First-principles data

We ran DFT-LDA on vanadium(II) sulfide in Fm-3m, cubic (remark: not the ground state) and found that its net moment is 0.68 μB per atom.
We ran GGA-PBE on Ca1 Mn1 Se3 in I4/m, tetragonal (remark: not the ground state) and found that its net moment is 0.00 μB per atom.
When Co3 Cs4 F12 Zn1 in C2, monoclinic is calculated with r2SCAN meta-GGA, the net moment is 0.45 μB per atom.
When Co4 Ru5 V1 in P4/mmm, tetragonal is calculated with r2SCAN meta-GGA, the net moment is 1.20 μB per atom.
When Bi1 Fe2 La1 O6 in R3, rhombohedral is calculated with mBJ, the net moment is 0.00 μB per atom.
When Ag2 F7 Mn1 Ni1 in Imma, orthorhombic is calculated with r2SCAN meta-GGA, the net moment is 0.55 μB per atom.
We ran r2SCAN meta-GGA on Nb1 O6 Pb2 Ti1 in P4/mmm, tetragonal (+2% uniaxial strain along [110]) and found that its net moment is 0.07 μB per atom.
When Mn1 Se1 Te1 in P2_1/c, monoclinic (+1.2% uniaxial strain along [001]) is calculated with GGA-PBEsol, the net moment is 0.33 μB per atom.
When Au1 Mn1 Sb1 in F-43m, cubic (on the lattice of MnPtSb) is calculated with vdW-DF-cx, the net moment is 1.51 μB per atom.
We ran rev-vdW-DF2 on Ti2Si3C3Sn2 in R3m and found that its net moment is 0.08 μB per atom.
We ran vdW-DF on manganese thiophosphate in C2/m, monoclinic (+1% biaxial strain in the (001) plane, other dimensions held) and found that its net moment is 0.00 μB per atom.
When B3 Eu4 N6 Na1 in Im-3m, cubic is calculated with PBE+U, the net moment is 2.00 μB per atom.
When beta-H2NiO2 (at 2 GPa) is calculated with LDA+U, the net moment is 0.40 μB per atom.
We ran GGA-PBEsol on L11 NiCu (-1.5% uniaxial strain along [0001]) and found that its net moment is 0.02 μB per atom.
We ran r2SCAN meta-GGA on Co3 Fe2 O6 in Pnnm, orthorhombic and found that its net moment is 0.00 μB per atom.
When Mn1 Zn1 in Pm-3m, cubic is calculated with GGA-PBE, the net moment is 1.45 μB per atom.
When Co3 Li4 Nb1 O8 in R-3m, rhombohedral is calculated with PBE+U, the net moment is 0.62 μB per atom.
We ran r2SCAN meta-GGA on V4Co7Ge6 in Im-3m (on the lattice of Ti4Co7Ge6) and found that its net moment is 0.66 μB per atom.
We ran r2SCAN+rVV10 on Ga1 Mn1 in P4/mmm, tetragonal (on the lattice of NiMn) and found that its net moment is 0.00 μB per atom.
When manganese monosulfide in R-3m, rhombohedral is calculated with PBE+rVV10L+U, the net moment is 0.00 μB per atom.
Measurements on Ni2MnSn (Fm-3m) find a saturation moment per atom of 1.002 μB (low-temperature magnetization). When Heusler Ni2MnSn is calculated with GGA-PBEsol, the net moment is 0.98 μB per atom.
When ferrous selenide in P6_3/mmc, hexagonal (spins alternating (10-10) planes) is calculated with GGA-PBEsol, the net moment is 0.00 μB per atom.
We ran vdW-DF on Co1 Ru2 in P-62m, hexagonal (on the lattice of Ru2Pt) and found that its net moment is 0.35 μB per atom.
We ran GGA-PBE on FeRhC in Pnma and found that its net moment is 0.44 μB per atom.